Hf2SSeTe2 (Cm), 2D sheet, 2 layers by PBE+D3(BJ) => cleavage energy 0.4 J m⁻²
C, substitutional Li atom in a sheet, doped with 2.08% lithium by HSE06 (remark: doubtful: the k-mesh, or the interpolation on it, may be too coarse) => computed largest energy gap near the Fermi level 0.860 eV, computed energy separation between the highest filled and lowest empty states 0.860 eV, total spin moment m<sub>s</sub> of the cell 1 Bohr magnetons, largest on-site spin moment 0.253 Bohr magnetons
TiBiRu2O6 (R3) by PBE => largest on-site spin moment 0.390 Bohr magnetons
Al3PAs2 (P3m1), neutral P-on-Al antisite (next to 1 As and 3 P), under +1.2% of biaxial strain in the (0001) plane ({111} on the underlying cubic axes), 24-atom cell, from the pure elements by PBE+D3 (remark: doubtful: it includes the strain energy of another functional's geometry) => defect formation enthalpy ΔH<sub>f</sub> 2.6 eV
ThCr2Si2-type Pd<sub>2</sub>BaAs<sub>2</sub> by PBE (remark: doubtful: it includes the strain energy of another functional's geometry) => formation energy per atom -0.8 eV atom⁻¹
MnCuCdAl (P4mm) by LDA => total magnetic moment per atom 0.7 Bohr magnetons per atom
AlGa<sub>2</sub>N<sub>3</sub> (P3m1), (11-20) slab, 7.9-Å-thick slab by LDA => ionization potential 5.8 eV
MgSiO<sub>3</sub> (C2/m) by PBEsol => V/N 10 Å3/atom [experimental value: MgSiO3 (Pbca): volume 10.43 Å³/atom (diffraction)]